First-principles data

compound	space group	functional	result	experiment
GaY3O6	Cmc2_1, orthorhombic	r²SCAN	direction-averaged CLTE at 300 K (full QHA with r2SCAN) 8.9 ×10⁻⁶ K⁻¹; absolute ratio of negative- to positive-Grüneisen mode contributions to thermal expansion at 300 K, calculated with r²SCAN 0.00 %	linear thermal expansion coefficient 10.7 10⁻⁶/K (polycrystal, 69.98% dense, 295 to 1273 K, dilatometry)
SrTe3O8	C2/c, monoclinic	r²SCAN	direction-averaged CLTE at 300 K (full QHA with r2SCAN) 11.6 ×10⁻⁶ K⁻¹; absolute ratio of negative- to positive-Grüneisen mode contributions to thermal expansion at 300 K, calculated with r²SCAN 4 %; lowest linear thermal expansion coefficient in any direction at 300 K (r2SCAN) 8.2 ×10⁻⁶ K⁻¹; maximum coefficient of linear thermal expansion in any direction at 300 K (r2SCAN) 13.2 ×10⁻⁶ K⁻¹	-
Al2GeTe	I-42d, tetragonal	r2SCAN+rVV10	direction-averaged CLTE at 300 K (full QHA with r2SCAN) 6.1 ×10⁻⁶ K⁻¹; absolute ratio of negative- to positive-Grüneisen mode contributions to thermal expansion at 300 K, calculated with r²SCAN 17 %; maximum coefficient of linear thermal expansion in any direction at 300 K (r2SCAN) 6.5 ×10⁻⁶ K⁻¹; lowest linear thermal expansion coefficient in any direction at 300 K (r2SCAN) 4.9 ×10⁻⁶ K⁻¹; thermal expansion coefficient along the axis of lowest expansion at 300 K from dispersion-corrected r2SCAN 4.9 ×10⁻⁶ K⁻¹	-